Fe5Sb4 (I4/m) was studied in r²SCAN, where its volume per atom equals 18.9 Å³/atom.
the scandium chromium molybdenum oxide Sc₄Cr₅MoO₂₄ (P1) was studied in r²SCAN+rVV10, where its volume per atom equals 13.4 Å³/atom.
Within r²SCAN, the palladium ruthenium oxide PdRuO₄ (P2/m) is found to have a volume per atom of 10.6 Å³/atom.
Within rev-vdW-DF2, Sr4Nd4Ga3AlO16 (P1) is found to have a volume per atom of 13.1 Å³/atom.
Within r²SCAN, NaZr₈TaC₈Sb₂ (P31m) is found to have a volume per atom of 15.0 Å³/atom.
Within r²SCAN+rVV10, the gadolinium oxide GdO (P-3m1) is found to have a volume per atom of 17.5 Å³/atom.
Ti₄C₃N (Pm-3m) was studied in r²SCAN, where its volume per atom equals 9.9 Å³/atom.
Within r²SCAN, the rubidium titanium oxide Rb₂Ti₂O₅ (C2/m) is found to have a volume per atom of 16.6 Å³/atom.
Within r²SCAN+rVV10, intermetallic La₄PtGa₃ (Pmm2) is found to have a volume per atom of 26.7 Å³/atom.
Within r²SCAN, Ga₂Al₄CrV₄SiO₂₄ (P1) is found to have a volume per atom of 11.8 Å³/atom.
Within r²SCAN+rVV10, W₃TeSe₅ (R3m) is found to have a volume per atom of 21.4 Å³/atom.
Within r²SCAN, HoNi4Sn (F-43m) is found to have a volume per atom of 14.1 Å³/atom.
ordered Cd₀.₂₅Zn₀.₇₅S (R3m) was studied in r²SCAN+rVV10, where its volume per atom equals 20.7 Å³/atom.
Within r²SCAN, the magnesium zirconium sulfide Mg₃Zr₂S₅ (P6₃/mmc) is found to have a volume per atom of 17.6 Å³/atom.
intermetallic Ni₅Zn₃Al₂ (C2/m) was studied in r²SCAN, where its volume per atom equals 11.7 Å³/atom.
Within r²SCAN, Sc₇As₃Se (P4/nmm) is found to have a volume per atom of 20.0 Å³/atom.
Within r²SCAN, Mg₂SbN₃ (C2/c) is found to have a volume per atom of 10.6 Å³/atom.
the lithium tantalum oxide LiTaO₂ (P6₃/mmc) was studied in r²SCAN+rVV10, where its volume per atom equals 9.4 Å³/atom.
Within HSE06, Mn3Al2Si3O12 (Ia-3d) is found to have a volume per atom of 9.8 Å³/atom. In the lab, Mn3Al2Si3O12 (Ia-3d) shows a volume of 9.81 Å³/atom (348 K, diffraction).
Within r²SCAN, Na₂LiNbSi₄O₁₂ (P2₁) is found to have a volume per atom of 11.6 Å³/atom.
La2Ga3 (Cmcm) was studied in r²SCAN, where its volume per atom equals 25.6 Å³/atom.
Within r²SCAN, BeSn₂Si₂O₇ (P-42₁m) is found to have a volume per atom of 15.2 Å³/atom.
Within r²SCAN, Sc2HgB3 (R-3m) is found to have a volume per atom of 13.0 Å³/atom.
Within HSE06, Be₅Se₃F₁₀ (R-3) is found to have a volume per atom of 15.6 Å³/atom.